Q: What does r²SCAN+U+rVV10 give for NaMn2O3(OH) (Pc)?
A: The largest atomic moment is 3.30 μB, the magnetisation is 0.00 T and the lead of parallel spins over the best other order is -46 meV per magnetic atom.

Task: estimate the r²SCAN+U result for rutile NiF2.
Answer: volume 11 Å³/atom
Experimentally, NiF2 (P42/mnm) has a volume of 11.11 Å³/atom (diffraction).

Task: estimate the PBEsol+DMFT at 600 K with a fixed double counting result for Gd2MnFeC4 (Amm2) (double counting: fixed, kelvin: 600).
Answer: magnetic ions' share of the states at the poorer edge of the gap by DMFT, taken as 0 if there is no gap or a wide band sets it 0.0 %

Task: estimate the r²SCAN+U result for V7Cs3O16 (P1, triclinic).
Answer: formation energy -2.4 eV/atom